Simulation summary

An atomically thin sheet of WSe2 (under an in-plane biaxial strain of +0.5%) was studied in GFN1-xTB (tight binding), where its lowest zone-centre optic mode frequency (negative when imaginary) equals 179.6 1/cm.

Ti2MoPt (Fm-3m) was studied in PBEsol (remark: without LO-TO splitting), where its highest optical phonon frequency at Γ equals 268 1/cm.

Within PBE+D3(BJ), chalcopyrite ZnGeAs2 (remark: doubtful: the gap is so narrow that the bands may be inverted) is found to have an average electron effective mass of 0.02 m_0.

Within PBE, SrCd2As2 (P-3m1) is found to have a V/N of 27 Å^3/atom.

Within LAK, Na4In2SbAs (P4/mmm) (remark: doubtful) is found to have a density of electronic states g(E) within roughly 0.2 eV on either side of the Fermi level of 0.427 states/eV per atom.

TaNbO5 (P2/m) was studied in r²SCAN, where its b-axis lattice constant equals 3.557 Å, its crystallographic density Dx equals 4.869 g/cm³, its mean nearest-neighbour distance equals 1.856 Å, its conventional unit cell angle β equals 90.05 degrees and its distance from O to its farthest first-shell neighbor equals 1.924 Å.

Fe6PtCo (P4/mmm) (-1.5% biaxial strain in the (110) plane) was studied in PBEsol, where its total magnetic moment per atom equals 2.2 μB/atom.

Within PBE+D3(BJ), WReS3Se (P3m1) is found to have a total magnetic moment per atom of 0.1 μB/atom.

Within PBE, Pb2HfSnO6 (P4/mmm) is found to have an average electron effective mass of 0.28 m_0.

Within r2SCAN+D4, Mg2CdZnSe4 (Cm) is found to have a reciprocal of the direction-averaged inverse hole effective mass of 0.453 m_0.

Zr2Rh4AlSb (R-3m) (+2% biaxial strain in the (0001) plane, other dimensions held) was studied in PBEsol, where its density of electronic states g(E) within roughly 0.2 eV on either side of the Fermi level equals 0.471 states/eV per atom, its strain energy equals 16.51 meV atom⁻¹ and its mean in-plane stress (negative in compression) equals 7.703 GPa.

Sn3PtSe8 (P-3m1) (+0.8% isotropic strain within the (0001) plane) was studied in r2SCAN+rVV10, where its cell length a equals 3.832 Å, its unit-cell edge length c equals 23.82 Å, its crystallographic density Dx equals 6.485 g/cm³, its mean nearest-neighbour distance equals 2.673 Å, its shortest center-to-vertex distance in the Sn coordination polyhedron equals 2.717 Å and its distance from Sn to its farthest first-shell neighbor equals 2.718 Å.

Within PBE, YBi2O4Cl (P4/mmm) is found to have a K0 of 67 GPa.

Within GFN1-xTB (tight binding), 15R-SiC (+1.5% isotropic strain within the (0001) plane) is found to have a V/N of 12 Å^3/atom. In experiments on unstrained SiC (P3m1), the volume is 10.34 Å³/atom (diffraction).

Pb2SbNbO6 (Pmm2) was studied in LAK (remark: doubtful: it includes the strain energy of another functional's geometry), where its ΔEf equals -1.9 eV per atom.

Within rVV10, BiTeF (P63mc) is found to have a reciprocal of the direction-averaged inverse hole effective mass of 0.411 m_0.

AgCl (Pm-3m) was studied in PBE, where its maximum zone-centre phonon frequency ω_max of the modelled cell equals 43.30 1/cm and its E − E_rocksalt equals 139.6 meV atom⁻¹.

Within PET-OMAD-S (machine-learned potential), InGaBP3 (P3m1) is found to have a V/N of 19 Å^3/atom.

Within PET-OMat-S+D3(BJ) (machine-learned potential), Ga8TeSe7 (P3m1) (-0.8% biaxial strain in the (0001) plane) is found to have a V/N of 25 Å^3/atom.

Cs2ClBr (P4mm) was studied in PBE, where its elastic stiffness constant C33 equals 29.92 GPa and its elastic stiffness constant C44 equals 4.53 GPa.

Within r2SCAN+rVV10, Pb2ZrTiO6 (P4/mmm) (remark: doubtful) is found to have an average electron effective mass of 0.81 m_0.

Within PBE, Fe5Ni3Pt2 (R-3m) is found to have a V/N of 13 Å^3/atom.

YSc2Ga3N6 (C2) was studied in PBEsol, where its average electron effective mass equals 0.46 m_0.

Within HSE06@PBE, SiO2 (Ima2) (+0.75% uniaxial strain along [100]) is found to have a calculated minimum direct band gap of 7.695 eV. In experiments on unstrained SiO2 (P42/mnm), the optical gap is 8.75 eV (single crystal, 290 K, optical absorption threshold).